Cl<sub>2</sub>CsK (R-3m, No. 166), at 2 GPa by r2SCAN -> calculated minimum direct band gap 5.822 eV
GeSi3O8 (P3), +1.6% uniaxial strain along [0001] by HSE06+D3(BJ) -> calculated minimum direct band gap 6.625 eV
cubic CsPbBr3 (Pm-3m), +1.2% uniaxial strain along [110] by HSE06@PBE -> calculated minimum direct band gap 2.358 eV
indium niobate (InNbO<sub>4</sub>) (P-4m2, No. 115) by PBEsol -> calculated minimum direct band gap 2.342 eV
La2SSe2, sheet by PBE -> calculated minimum direct band gap 2.357 eV
KSbO3 (R-3) by LDA -> calculated minimum direct band gap 2.950 eV
AsGa<sub>8</sub>P<sub>7</sub> (F-43m, No. 216), +0.75% biaxial strain in the (111) plane by HSE06@PBE -> calculated minimum direct band gap 2.020 eV
O<sub>2</sub>PbSr (R-3m, No. 166), at 4 GPa by HSE06@PBE -> calculated minimum direct band gap 2.685 eV
CdMg<sub>2</sub>O<sub>4</sub>Zn (P4/mmm, No. 123) by PBEsol -> calculated minimum direct band gap 2.205 eV
Pb<sub>7</sub>S<sub>5</sub>Te<sub>2</sub> (C2/m, No. 12), -1.5% uniaxial strain along [010] by LDA (remark: doubtful: the gap is so narrow that the bands may be crossed or inverted) -> calculated minimum direct band gap 0.213 eV
Ca2H3NO6 (P-62m) by GW (G0W0@PBE) -> calculated minimum direct band gap 6.867 eV
GeSi<sub>9</sub> (Cm, No. 8), -2% uniaxial strain along [010] by HSE06@PBE -> calculated minimum direct band gap 1.435 eV
Se<sub>3</sub>TeW<sub>2</sub> (P-3m1, No. 164), +5.4% shear strain between [1-100] and [11-20] by HSE06@PBE -> calculated minimum direct band gap 1.808 eV
1T-hafnium disulfide, +3% biaxial strain in the (0001) plane, other dimensions held by HSE06@PBE -> calculated minimum direct band gap 2.819 eV
orthorhombic perovskite BTO, +1.5% biaxial strain in the (010) plane, other dimensions held by GW (G0W0@PBE) -> calculated minimum direct band gap 4.059 eV [experimental value: unstrained BaTiO3 (tetragonal, P4mm): smallest direct gap 3.13 eV (single crystal, 298 K, from k^2 extrapolation, optical absorption edge)]
La<sub>4</sub>O<sub>12</sub>Zr<sub>3</sub> (R-3, No. 148) by PBEsol -> calculated minimum direct band gap 3.880 eV
h-boron nitride, +1.5% uniaxial strain along [1-100] by GW (G0W0@PBE) -> calculated minimum direct band gap 5.033 eV [experimental value: BN (hexagonal layered, P63/mmc): smallest direct gap 6.36 eV (film, 300 K, photocurrent excitation spectroscopy)]
AlBGa<sub>2</sub>N<sub>4</sub> (P3m1, No. 156) by r2SCANh -> calculated minimum direct band gap 3.753 eV
AlBAs2, sheet, on the lattice of AlBP2 by HSE06 -> calculated minimum direct band gap 2.218 eV
hafnium germanate (HfGeO<sub>4</sub>) (Pc, No. 7) by WC -> calculated minimum direct band gap 3.568 eV
yttrium scandate (YScO<sub>3</sub>) (R-3c, No. 167) by LDA -> calculated minimum direct band gap 3.640 eV
BeHgS2 (R3m) by PBE0@PBE -> calculated minimum direct band gap 2.473 eV
ceria (cerium dioxide) by PBE+SOC -> calculated minimum direct band gap 1.905 eV [experimental value: smallest direct gap 3.27 eV (cubic fluorite, powder, UV-vis absorption)]
BiP<sub>2</sub>RbSe<sub>6</sub> (P2<sub>1</sub>, No. 4), on the lattice of KP2BiSe6 by r2SCAN -> calculated minimum direct band gap 2.169 eV
ScIn2GaN4 (Cm), -1.5% biaxial strain in the (001) plane, other dimensions held by HSE06 -> calculated minimum direct band gap 2.215 eV
CdO<sub>4</sub>Sn<sub>3</sub> (Cm, No. 8) by PW91 -> calculated minimum direct band gap 0.501 eV
AsGa<sub>3</sub>P<sub>2</sub> (I-4m2, No. 119) by HSE06@PBE -> calculated minimum direct band gap 2.192 eV
ScCu2InO4 (P-3m1) by HSE06 -> calculated minimum direct band gap 3.112 eV
lithium hexafluoroarsenate (LiAsF<sub>6</sub>) (R-3, No. 148), +2.25% shear strain between [11-20] and [1-100] by PBEsol -> calculated minimum direct band gap 5.012 eV
lanthanum tantalate (LaTaO<sub>4</sub>) (P-4m2, No. 115) by PBE -> calculated minimum direct band gap 2.460 eV
CdSe<sub>2</sub>Te<sub>2</sub>Zn<sub>3</sub> (Pm, No. 6) by PBEsol -> calculated minimum direct band gap 0.556 eV
MgO<sub>4</sub>Zn<sub>3</sub> (P3m1, No. 156), +2% uniaxial strain along [0001] by r2SCAN+D4 -> calculated minimum direct band gap 1.619 eV [experimental value: Mg0.25Zn0.75O (alloy, wurtzite, P63mc): band gap 3.8 eV (film, 300 K, optical absorption)]